Lattice thermal conductivity at 300 K: theory against experiment

### NbFeSb (F-43m)
| source | value | notes |
|---|---|---|
| Boltzmann equation in the hybrid HSE06, by the Boltzmann equation in HSE06 | 33.18 W/(m K) | calculated |
| DFT (PBEsol) | 27.88 W/(m K) | calculated |
| DFT (r2SCAN) | 30.69 W/(m K) | calculated |
| expt. | 17 W/(m K) | thermal conductivity, polycrystal, 295 K |
| expt. | 14 W/(m K) | thermal conductivity, polycrystal, 295 K, laser flash |
| expt. | 17.3 W/(m K) | thermal conductivity, polycrystal, 99% dense, 295 K, less the electrons' part, laser flash |

### LaSi3N5 (P212121)
| source | value | notes |
|---|---|---|
| Boltzmann equation in r²SCAN | 7.81 W/(m K) | calculated |
| DFT (r2SCAN) | 7.8 W/(m K) | calculated |
| expt. | 4.1 W/(m K) | thermal conductivity, ceramic |

### orthorhombic LaRhO3
| source | value | notes |
|---|---|---|
| DFT (r2SCAN) | 6.2 W/(m K) | calculated |
| Boltzmann equation in r²SCAN | 6.14 W/(m K) | calculated |
| Boltzmann equation in the hybrid HSE06, by the Boltzmann equation in HSE06 | 6.26 W/(m K) | calculated |
| expt. | 1.5 W/(m K) | thermal conductivity, GdFeO3 type, polycrystal, 300 K |

### cubic BAs (F-43m)
| source | value | notes |
|---|---|---|
| DFT (PBEsol) | 1216 W/(m K) | calculated |
| DFT (r2SCAN) | 1416 W/(m K) | calculated |
| Slack's formula on r²SCAN+rVV10's elastic constants | 216.1 W/(m K) | calculated |
| expt. | 1320 W/(m K) | thermal conductivity, 295 K |